Relaxed structures from a DFT study of interstitial F in BN (F-43m)

They can include metastable forms and reference structures, such as a clean host or a free molecule. Learned potentials proposed many of the starting structures, and made any amorphous part.

A periodic cell (B64FN64, net moment 1 μB), relaxed in r2SCAN with forces of up to 0.40 eV/Å left:
129
Lattice="-7.2194 0 7.2194 0 7.2194 7.2194 -7.2194 7.2194 0" pbc="T T T"
B -3.612 3.613 0.001
B -3.615 5.407 1.797
N -2.707 2.696 2.696
N -4.521 4.504 2.698
N -6.316 6.332 2.691
N -8.085 8.127 2.692
B -3.609 0.007 3.613
B -3.619 3.595 3.602
B -9.016 5.428 3.611
B -5.426 5.407 3.603
B -1.821 5.392 3.581
B -7.21 7.226 3.606
B -3.6 7.214 3.623
B -9.017 9.02 3.6
N -4.523 2.695 4.511
N -6.324 4.506 4.512
N -2.724 4.492 4.495
N -8.116 6.324 4.511
N -4.527 6.306 4.501
N -9.925 8.121 4.511
N -6.309 8.13 4.515
N -8.123 9.923 4.506
B -1.91 7.188 5.309
B -3.618 1.8 5.419
B -9.02 3.616 5.42
B -5.43 3.591 5.423
B -1.82 3.588 5.399
B -10.829 5.429 5.426
B -7.219 5.415 5.418
B -3.643 5.391 5.397
B -0.021 5.37 5.366
B -9.021 7.223 5.417
B -5.417 7.216 5.413
B -7.22 9.026 5.415
B -3.612 9.03 5.416
N -6.321 2.683 6.346
N -8.118 4.512 6.32
N -4.525 4.501 6.311
N -9.925 6.324 6.323
N -6.317 6.317 6.316
N -2.756 6.283 6.281
N -11.744 8.126 6.347
N -8.121 8.125 6.317
N -4.514 8.121 6.312
N -9.932 9.923 6.312
N -6.319 9.93 6.315
N -8.146 11.703 6.292
B -0.315 6.947 6.921
B -7.213 3.601 7.23
B -3.588 3.636 7.221
B -9.022 5.415 7.221
B -5.416 5.412 7.22
B -1.867 5.356 7.198
B -10.832 7.226 7.23
B -7.22 7.219 7.22
B -3.62 7.207 7.205
B -9.026 9.026 7.22
B -5.416 9.024 7.217
B -1.822 8.999 7.188
B -7.229 10.823 7.212
B -5.439 12.638 7.222
B -12.527 9.108 7.301
F -7.051 0.731 7.568
N -8.095 2.699 8.126
N -9.927 4.508 8.116
N -6.309 4.518 8.129
N -11.741 6.331 8.125
N -8.122 6.317 8.121
N -4.513 6.318 8.12
N -9.923 8.13 8.129
N -6.319 8.123 8.119
N -2.708 8.112 8.105
N -8.124 9.929 8.12
N -4.515 9.924 8.116
N -11.643 10.019 8.146
N -9.935 11.729 8.12
N -6.325 11.728 8.113
N -8.207 13.44 8.072
N -13.08 8.478 8.551
B -9.017 3.596 9.014
B -7.22 5.413 9.024
B -3.601 5.431 9.029
B -9.027 7.216 9.024
B -5.417 7.22 9.022
B -1.796 7.218 8.997
B -7.223 9.023 9.023
B -3.609 9.019 9.017
B -9.017 10.84 9.028
B -5.419 10.824 9.02
B -7.225 12.631 8.999
B -12.54 7.249 9.115
B -14.343 9.119 9.14
B -10.782 9.055 9.056
B -12.602 10.884 9.058
N -8.126 4.505 9.917
N -9.936 6.307 9.915
N -6.318 6.318 9.925
N -8.127 8.122 9.924
N -4.514 8.12 9.922
N -6.322 9.924 9.923
N -9.904 9.951 9.942
N -8.116 11.742 9.924
N -11.711 11.768 9.949
N -9.916 13.552 9.924
N -11.648 8.137 10.012
N -13.508 10.024 10.021
B -5.412 5.433 10.842
B -7.233 7.208 10.819
B -9.025 9.029 10.829
B -5.422 9.018 10.828
B -7.222 10.83 10.828
B -10.813 10.854 10.848
B -7.217 3.642 10.857
B -12.603 9.056 10.88
N -8.154 6.286 11.685
N -9.965 8.12 11.694
N -6.331 8.113 11.727
N -8.123 9.931 11.73
N -13.538 11.739 11.733
N -9.918 11.749 11.741
N -11.735 13.553 11.745
N -11.716 9.953 11.756
B -5.443 7.225 12.645
B -7.253 8.991 12.617
B -12.632 10.843 12.647
N -8.303 8.059 13.343
N -9.929 9.932 13.536
N -11.736 11.747 13.545
N -13.586 13.475 13.476

A periodic cell (B64FN64, net moment 1 μB), relaxed in r2SCAN with forces of up to 0.42 eV/Å left:
129
Lattice="-7.2194 0 7.2194 0 7.2194 7.2194 -7.2194 7.2194 0" pbc="T T T"
N -2.704 2.705 2.695
N -4.512 4.5 2.688
N -6.324 6.304 2.686
N -8.127 8.116 2.69
B -5.414 1.807 3.613
B -1.804 1.801 3.598
B -3.608 3.605 3.598
B -5.423 5.398 3.591
B -10.82 7.213 3.613
B -7.228 7.207 3.591
B -3.626 7.181 3.575
B -5.445 9.002 3.574
N -4.511 2.708 4.506
N -6.331 4.507 4.512
N -2.708 4.506 4.499
N -8.119 6.3 4.511
N -4.522 6.298 4.487
N -9.92 8.117 4.506
N -6.328 8.107 4.487
N -8.121 9.92 4.499
B -3.608 1.801 5.407
B -5.419 3.614 5.409
B -1.805 3.603 5.402
B -3.613 5.407 5.4
B -0.003 5.406 5.404
B -7.129 5.501 5.429
B -9.014 7.21 5.409
B -5.405 7.222 5.396
B -1.821 7.203 5.391
B -3.718 8.911 5.37
B -7.22 9.014 5.4
B -5.424 10.808 5.392
F -8.719 3.802 6.146
N -6.331 2.737 6.309
N -4.508 4.514 6.311
N -9.894 6.298 6.308
N -2.713 6.308 6.303
N -6.233 6.394 6.321
N -11.731 8.117 6.305
N -8.114 8.119 6.312
N -4.552 8.076 6.303
N -9.926 9.922 6.307
N -6.319 9.916 6.303
N -8.124 11.722 6.305
N -7.686 4.959 6.656
B -5.425 1.805 7.204
B -3.611 3.603 7.21
B -5.365 5.439 7.24
B -1.808 5.407 7.207
B -10.824 7.204 7.204
B -3.61 7.211 7.214
B -7.189 7.261 7.24
B -9.026 9.016 7.21
B -5.417 9.017 7.213
B -1.839 8.998 7.182
B -7.221 10.819 7.208
B -3.628 10.789 7.177
B -7.106 3.697 7.3
B -8.939 5.517 7.293
N -8.119 2.728 8.096
N -9.898 4.503 8.086
N -11.731 6.3 8.097
N -4.487 6.326 8.135
N -13.548 8.116 8.096
N -9.93 8.111 8.106
N -6.301 8.14 8.134
N -2.708 8.112 8.116
N -11.737 9.918 8.105
N -8.124 9.918 8.111
N -4.515 9.92 8.114
N -9.927 11.724 8.111
N -6.32 11.721 8.106
N -8.126 13.527 8.106
N -6.223 4.534 8.205
N -8.097 6.401 8.202
B -7.233 1.806 8.998
B -9.016 3.609 9.004
B -10.821 5.393 8.995
B -12.643 7.205 8.997
B -9.023 7.235 9.04
B -5.398 7.23 9.038
B -1.805 7.211 9.016
B -10.846 9.002 8.992
B -7.218 9.027 9.025
B -3.606 9.022 9.019
B -12.609 10.825 9.043
B -9.034 10.813 9.008
B -5.417 10.821 9.015
B -10.818 12.629 9.026
B -7.223 12.623 9.009
B -7.187 5.441 9.068
N -8.114 4.514 9.918
N -9.931 6.298 9.903
N -11.748 8.098 9.895
N -8.123 8.109 9.913
N -4.502 8.125 9.932
N -13.547 9.917 9.905
N -9.951 9.895 9.886
N -6.32 9.927 9.925
N -11.731 11.724 9.919
N -8.13 11.718 9.91
N -9.918 13.526 9.927
N -6.295 6.331 9.95
B -7.221 3.603 10.816
B -9.025 5.406 10.816
B -7.216 7.222 10.835
B -9.044 8.958 10.762
B -10.881 10.803 10.77
B -7.245 10.819 10.816
B -12.624 12.63 10.837
B -9.024 12.603 10.82
N -8.171 9.842 11.632
N -8.124 6.31 11.719
N -9.961 8.069 11.685
N -6.319 8.127 11.734
N -11.776 9.887 11.685
N -13.537 11.723 11.721
N -9.989 11.677 11.652
N -11.718 13.527 11.736
B -9.325 10.512 12.351
B -7.247 9.027 12.623
B -10.819 12.599 12.628
B -12.632 14.434 12.631
N -8.139 8.115 13.513
N -10.12 9.732 13.46
N -11.735 11.71 13.514
N -13.54 13.528 13.521
B -7.228 7.213 14.422
B -12.635 12.621 14.422

A periodic cell (B64FN64, charge +1), relaxed in r2SCAN with forces of up to 0.35 eV/Å left:
129
Lattice="-7.2194 0 7.2194 0 7.2194 7.2194 -7.2194 7.2194 0" pbc="T T T"
N -2.709 2.708 2.696
N -4.51 4.527 2.714
N -6.305 6.311 2.718
N -8.117 8.119 2.694
B -1.805 1.803 3.596
B -3.608 3.618 3.598
B -5.272 5.574 3.629
B -7.215 7.22 3.6
F -6.438 4.041 3.775
N -4.537 2.733 4.495
N -2.7 4.515 4.501
N -8.112 6.294 4.489
N -4.423 6.398 4.517
N -9.932 8.115 4.489
N -6.307 8.119 4.498
N -8.12 9.922 4.494
N -6.05 4.816 4.834
B -3.618 1.798 5.391
B -1.802 3.603 5.396
B -3.551 5.441 5.422
B -9.035 7.21 5.392
B -5.384 7.262 5.416
B -7.221 9.018 5.394
B -5.31 3.632 5.529
B -7.235 5.494 5.483
N -6.309 2.725 6.293
N -8.111 4.508 6.29
N -9.932 6.304 6.291
N -2.674 6.33 6.316
N -6.289 6.35 6.337
N -11.739 8.116 6.291
N -8.125 8.103 6.284
N -4.492 8.137 6.309
N -9.935 9.918 6.287
N -6.317 9.917 6.295
N -8.117 11.723 6.298
N -4.44 4.535 6.362
B -9.011 1.807 7.206
B -5.412 1.795 7.203
B -7.213 3.611 7.21
B -9.033 5.405 7.2
B -5.385 5.429 7.246
B -10.837 7.207 7.194
B -7.22 7.214 7.202
B -3.589 7.229 7.215
B -9.041 9.002 7.173
B -5.41 9.021 7.197
B -10.806 10.824 7.219
B -7.228 10.81 7.191
B -9.006 12.63 7.207
N -8.115 2.709 8.106
N -9.927 4.505 8.102
N -6.308 4.513 8.105
N -11.735 6.305 8.102
N -8.124 6.3 8.09
N -4.492 6.324 8.12
N -13.535 8.117 8.104
N -9.937 8.103 8.086
N -6.316 8.084 8.065
N -2.694 8.125 8.112
N -11.73 9.917 8.097
N -8.148 9.89 8.062
N -4.508 9.925 8.102
N -9.93 11.725 8.09
N -6.322 11.713 8.105
N -8.106 13.528 8.115
B -7.246 8.927 8.915
B -9.083 10.803 8.943
B -7.214 1.802 9.011
B -9.022 3.607 9.012
B -5.41 3.602 9.006
B -10.826 5.407 9.005
B -7.219 5.409 9.007
B -12.628 7.216 9.002
B -9.036 7.192 8.988
B -5.412 7.211 9.005
B -10.841 9.005 8.992
B -3.605 9.025 9.013
B -5.431 10.802 8.981
B -10.822 12.627 9.013
B -7.218 12.604 9.005
B -9.013 14.435 9.015
N -6.381 9.773 9.77
N -8.207 11.674 9.836
N -8.119 4.509 9.908
N -9.924 6.309 9.9
N -6.315 6.31 9.904
N -11.727 8.114 9.904
N -8.144 8.081 9.879
N -4.511 8.117 9.906
N -13.531 9.924 9.907
N -9.947 9.901 9.886
N -11.729 11.723 9.905
N -9.92 13.529 9.912
B -7.511 10.534 10.531
B -7.217 3.604 10.812
B -9.019 5.411 10.811
B -5.414 5.406 10.81
B -10.788 7.247 10.809
B -7.226 7.202 10.801
B -3.611 7.212 10.812
B -12.631 9.02 10.808
B -9.064 8.972 10.789
B -5.44 8.996 10.79
B -10.836 10.816 10.804
B -9.042 12.604 10.804
N -8.117 6.311 11.711
N -9.914 8.123 11.712
N -6.321 8.111 11.703
N -11.729 9.92 11.709
N -8.163 9.879 11.682
N -13.535 11.725 11.71
N -9.933 11.719 11.709
N -11.734 13.528 11.709
B -7.216 5.406 12.615
B -9.004 7.221 12.619
B -5.416 7.209 12.614
B -10.819 9.031 12.617
B -7.206 9.014 12.602
B -12.635 10.821 12.613
B -9.033 10.828 12.604
B -10.837 12.626 12.615
N -8.106 8.127 13.516
N -9.915 9.928 13.515
N -11.735 11.722 13.516
N -13.535 13.527 13.517
B -7.21 7.214 14.423
B -10.826 10.827 14.419
B -12.635 12.624 14.42
